According to DFT-r2SCAN, GdPaPt₂ in Pmmn has an average volume per atom of 22 Å³ per atom.
According to r2SCAN+U, nadorite (PbSbO₂Cl) has a density of 6.93 g/cm³ and an energy above the convex hull of competing phases of -56 meV per atom. As measured, PbSbO2Cl (Cmcm) has a density of 7.02 g/cm³ (nadorite).
According to r2SCAN+rVV10, Cs2Mo3As3 in P-6m2 has a magnetic moment of 0.0 μB/atom.
At the DFT-r2SCAN level, Ca₂MnRuGe₂ in P4̄m2 shows a largest local moment of 3.50 μ_B, a magnetization of 0.00 T, an unsigned degree of spin polarisation at EF of 0.0 % and a FM stabilisation energy against the most favourable competing order of -10.5 meV per magnetic atom.
According to DFT-r2SCAN, orthoferrite SmFeO₃ has a maximum altermagnetic splitting ΔE_max of 0.07 eV, a mean altermagnetic spin-splitting energy ⟨ΔE⟩ of 0.013 eV and an energy by which the lowest altermagnetic ordering is favored over its best non-AM competitor of 39.6 meV per magnetic atom.
According to DFT-r2SCAN, Ni2PtZnAl2 in P-3m1 (no spin) has a density of 9.46 g/cm³, a cohesion energy of 4.59 eV per atom and an electronic DOS g(EF) of 0.45 per eV per atom.
According to DFT-PBE, half-Heusler TiNiSn has an average volume per atom of 18 Å³ per atom. In the lab, it shows a volume of 17.44 Å³/atom (diffraction).
At the DFT-PBE level, LiBH₄ in P4₂/nmc shows a magnetic moment of 0.0 μB/atom.
According to DFT-HSE06, monoclinic NaSbS₂ in C2/c has a theoretical E_gap of 1.4 eV. Measurements on it find a band gap of 1.73 eV (monoclinic, powder, 300 K, UV-Vis diffuse reflectance).
According to the RPA on formation and cohesion (on PBE's orbitals), SrCa₂N₂ in P3̄m1 has a formation energy E_f at the RPA level of -0.71 eV per atom and a RPA cohesive energy of 3.54 eV per atom.
At the DFT-PBE level, Li₅NiN₂ in P3̄m1 shows a bulk modulus B of 56 GPa.
At the DFT-r2SCAN level, NaVSe₂ in R3̄m shows a formation energy of -1.1 eV per atom.
At the r2SCAN+rVV10 level, FrBaCl₃ in I4/mcm shows a formation energy of -2.6 eV per atom.
At the DFT-r2SCAN level, Ba₂AlUO₆ in Fm3̄m shows a formation energy of -3.4 eV per atom.
At the r2SCAN+D4 level, NbBr₅ in C2/m shows an average volume per atom of 32 Å³ per atom. Experimentally, NbBr5 (P-1) has a volume of 30.28 Å³/atom (215 K, diffraction).
At the DFT-r2SCAN level, Ga2Te5 in I4/m shows a magnetic moment of 0.0 μB/atom.
According to DFT-HSE06, chalcopyrite CaGeN₂ has an average volume per atom of 13 Å³ per atom.
At the DD-r2SCANH with spin-orbit coupling level, Ra₂AcNbO₆ in C2/m shows a DD-r²SCANH direct–fundamental gap difference Eg,dir − Eg of 0.06 eV.
At the DFT-r2SCAN level, YCrRuB6 in Imm2 (no spin) shows an average volume per atom of 10 Å³ per atom.
According to DFT-HSE06, tetragonal LaOF has a theoretical smallest valence-to-conduction band separation at the same k-point of 6.65 eV, a density of 5.99 g/cm³ and an energy above the convex hull of competing phases of 91 meV per atom. As measured, LaOF (CaF2 type, Fm-3m) has a density of 6 g/cm³ (X-ray density from lattice constants, X-ray diffraction).
At the r2SCAN+rVV10 level, RbBi2IF6 in Imm2 shows an average volume per atom of 22 Å³ per atom.
According to r2SCAN+U, BaCrO₃ in P6₃/mmc has an average volume per atom of 14 Å³ per atom.
At the r2SCAN+U level, Na₂Mn₂As₂O₇(AsO₄) in P1 shows a theoretical E_gap of 1.6 eV.
According to DFT-r2SCAN, V2CO in R-3m has an elastic shear modulus of 125.9 GPa and a Young modulus of 323 GPa.